Q: What does DFT (PBEsol) give for Cd₃MgS₃Se (P3m1)?
A: The mean atomic volume is 25.0 Å³/atom.

Task: estimate the DFT (r2SCAN) result for ZnSe (R3m).
Answer: mean atomic volume 22.7 Å³/atom
In the lab, ZnSe (F-43m) shows a volume of 22.76 Å³/atom (diffraction).

Task: estimate the DFT (PBEsol) result for Ca₈AgPd₃ (P422).
Answer: mean atomic volume 27.2 Å³/atom

Q: What does mBEEF give for CsAuS₃ (C2/c)?
A: The mean atomic volume is 33.9 Å³/atom.

Q: What does DFT (r2SCAN) give for Mg₄CdZnS₆ (P2/m)?
A: The mean atomic volume is 17.9 Å³/atom.

Task: estimate the OFR2 result for Hf₃Rh₂Cu (P4/mmm).
Answer: mean atomic volume 16.7 Å³/atom

Q: What does DFT (r2SCAN) give for AlGa₃P₂As₂ (P3m1) (at 4 GPa)?
A: The mean atomic volume is 20.6 Å³/atom.

Q: What does PET-OMat-S (machine-learned potential) give for Al₂PBi (I4̄2d) (-1.5% uniaxial strain along [001])?
A: The mean atomic volume is 26.1 Å³/atom.

Task: estimate the hybrid DFT (HSE06) result for Sc₅Co₄Ni (P4/mmm) (+2.4% uniaxial strain along [100]) (remark: doubtful: the cells may be in different spin or electronic states, so their differences needn't come from the stated change).
Answer: mean atomic volume 16.7 Å³/atom

Task: estimate the PET-OMAD-S (machine-learned potential) result for MoAl (Fd-3m).
Answer: mean atomic volume 14.8 Å³/atom

Task: estimate the DFT (r2SCAN) result for CuAu-ordered InGaP2 (P-4m2).
Answer: mean atomic volume 22.9 Å³/atom

Task: estimate the PBEsol+D3(BJ) result for LiZnAs (P63mc).
Answer: mean atomic volume 15.6 Å³/atom